Formula	Space group	System	Method	Remark	Result	experimental value
β-Mn2V2O7	C2/m	-	r2SCAN+U	-	formation energy E_f of the most favorable swap defect between two different elements 1.75 eV	-
Al₃C₅Pb₂Zr₄	R3m	-	r2SCAN	-	density ρ 7.00 g/cm3; cohesion energy 6.09 eV per atom; D(EF) 0.407 per eV per atom	-
CoGaSn	F-43m	(311) surface, no spin	r2SCAN	-	surface formation energy 1.3 J m⁻²	-
FeGaO₃	C2/m	-	HSE06	-	calculated minimum vertical gap between the valence and conduction bands 3.76 eV; density ρ 5.30 g/cm3; decomposition energy (negative if stable) 15 meV/atom	FeGaO3 (orthorhombic, Pna21): density 5.53 g/cm³ (single crystal, X-ray density, Ga(2-x)Fe(x)O3 with x near 1, X-ray diffraction); FeGaO3 (rhombohedral, R3c): band gap 2.26 eV (film, nanostructure, UV-vis absorption)
Li₃Lu₃Pd₄Te₁₄	P3m1	(0001) surface plane	r2SCAN+rVV10	-	surface formation energy 0.2 J m⁻²	-
SSeV	R3m	-	r2SCAN	the magnetic order is undecided	largest atom-resolved magnetic moment 1.25 μB; volume magnetization μ0M 0.22 T; unsigned degree of spin polarisation at EF 46 %; ferromagnetic stabilization energy relative to the lowest competing magnetic order 3 meV per magnetic atom	-
F₆O₃Sb₂Zn₃	I4̄3m	-	r2SCAN+U, scaled to measurement	-	photoluminescence (PL) emission energy of divalent manganese from r2SCAN with a Hubbard U correction 2.49 eV	-
Ir3In3As4	Im-3m	-	r2SCAN+rVV10	-	rigidity modulus 73 GPa; Young's modulus 188 GPa	-